Simulation summary

formula, symmetry, system, functional, remark, result, measured
InGa₃Te₂Se₂, #8, uniaxial strain ∥ [010]: -3%, HSE06+D3, -, calculated smallest direct gap 1.109 eV; energy difference ΔE with respect to the unstrained lattice 6.460 meV per atom; uniaxial stress σ (positive in tension) -2.317 GPa, -
Ta2RuGe2, P4/mbm, -, DFT-PBEsol, -, formation energy from the elements -0.27 eV/atom, -
Na₂MnTeO₆, #146, in the ferromagnetic phase, DFT-HSE06, -, max. atomic spin moment m_s 2.961 μ_B, -
SnGe₄S₂Te₃, #107, -, HLE17, -, calculated band gap 0.47 eV, -
Co2Ir3Al4, Pmmm, spins parallel, AM05, -, max. atomic spin moment m_s 1.662 μ_B, -
TiNi₄Al₅, #123, -, mBEEF, doubtful: it includes the strain energy of another functional's geometry, formation energy from the elements -0.72 eV/atom, -
HgCdSTe, #160, +2% equibiaxial strain in (0001), r2SCAN+SOC, -, calculated band gap 0.00 eV, -
Sr₂Au₂PAs, #187, uniaxial strain ∥ [112̄0]: +1.2%, DFT-PBEsol, -, energy difference ΔE with respect to the unstrained lattice 1.325 meV per atom; uniaxial stress σ (positive in tension) 1.542 GPa, -
SrCaCo4As4, I422, -, DFT-PBEsol, -, mean density of states in a window of roughly ±0.2 eV centred on E_F 0.447 states/eV per atom, -
Cs₂HfBr₅I, #107, -2% equibiaxial strain in (110), DFT-HSE06, -, cell length a 7.980 Å; cell length c 11.06 Å; ρ_calc 4.580 g/cm^3; average nearest-neighbor distance ⟨d_NN⟩ 2.921 Å; smallest first-neighbour distance of cesium 3.918 Å; d_max from Cs to its first coordination shell 4.006 Å, -
Hf₄FeZn₃, #123, in the ferromagnetic phase, DFT-PBEsol, -, magnetic moment per atom 0.06 μB per atom, -
Re₃Si₂Te₆, #163, -, MS0, -, mean density of states in a window of roughly ±0.4 eV centred on E_F 0.612 states/eV per atom, -
TlGaAl3O8, Cm, -, WC, "doubtful: the average over energy may be far from the value at the Fermi level itself, and can even change the other way", mean density of states in a window of roughly ±0.4 eV centred on E_F 0.434 states/eV per atom, -
Zr₄Pd₇Ge₆, #229, -, MACE-MPA-0 (machine-learned potential), -, Voigt–Reuss–Hill shear modulus 57.34 GPa; Young's modulus (Voigt–Reuss–Hill average) 152.7 GPa; elastic constant C11 226.5 GPa; elastic constant C12 113.8 GPa; elastic constant C44 58.03 GPa; VRH Poisson's ratio 0.332, -
AgZnIn₂, #166, "ε_biax = +2.4% in the (0001) plane, all other strains zero", DFT-HSE06, -, calculated band gap 0.00 eV, -
Ge₅Si₁₀C, #156, +2% equibiaxial strain in (0001), DFT-HSE06, -, calculated band gap 0.00 eV, -
W₂Se₃Te, #156, -, PET-OMat-S (machine-learned potential), doubtful: it includes the strain energy of another functional's geometry, formation energy from the elements -0.40 eV/atom, -
Mn₃Pt₇, #12, -, DFT-PBEsol, -, magnetic moment per atom 1.21 μB per atom, -
C₂₀H₂₀S₂, #2, -, DFT (LDA), doubtful, hole conductivity effective mass (directional harmonic mean) 8.378 m_e, -
Ni₃Cu₃Ga₂, #47, -, DFT-r2SCAN, -, bulk modulus K 179 GPa, -
Al₄CO₄ (aluminum tetraoxycarbide), #36, applied [010]–[100] shear of +2.25%, DFT-r2SCAN, doubtful, hole conductivity effective mass (directional harmonic mean) 6.209 m_e, -
Ge₃SSe₃Te₂, #156, -2.4% equibiaxial strain in (0001), rev-vdW-DF2, doubtful, energy difference ΔE with respect to the unstrained lattice 9.480 meV per atom, -
orthorhombic iron disulfide, -, -, DFT-r2SCAN, -, cell length a 4.428 Å; b lattice parameter 5.401 Å; cell length c 3.380 Å; ρ_calc 4.929 g/cm^3; average nearest-neighbor distance ⟨d_NN⟩ 2.213 Å, "a = 4.445, b = 5.425, c = 3.386 Å (diffraction, on the paper's own axes), density 4.887 g/cm³ (marcasite, printed as specific gravity)"
Li₂ZnSn, #216, -, sX-LDA, -, calculated band gap 0.00 eV, -
BaAl₂O₄ (barium aluminate), #182, uniaxial strain ∥ [0001]: +1.2%, AK13, doubtful, hole conductivity effective mass (directional harmonic mean) 2.581 m_e, -
HfZr₂Pt₄Ge₄, #71, pressure: 6 GPa, DFT-PBEsol, -, cell volume per atom 16.4 Å³ per atom, -
BaNiGa₂, #63, -, DFT-HSE06, -, calculated band gap 0.00 eV, -
MgPb5O6, P4mm, at 3 GPa, PBE0@PBE, -, calculated band gap 2.41 eV, -
FeCoPt, #62, -, PBEsol+DMFT, -, maximum long-time d-shell magnetic moment in the paramagnetic phase 2.219 μ_B; max. instantaneous d moment 2.613 μ_B, -
TiSSe, #7, -, DFT-r2SCAN, -, formation energy from the elements -1.15 eV/atom, -
Mg₃Bi₂S₂Cl₈, #12, -, r2SCAN+D3(BJ), -, formation energy from the elements -1.41 eV/atom, -
TaSi2, C2/m, -2% uniaxial strain along [001], OFR2, -, mean density of states in a window of roughly ±0.2 eV centred on E_F 0.558 states/eV per atom, -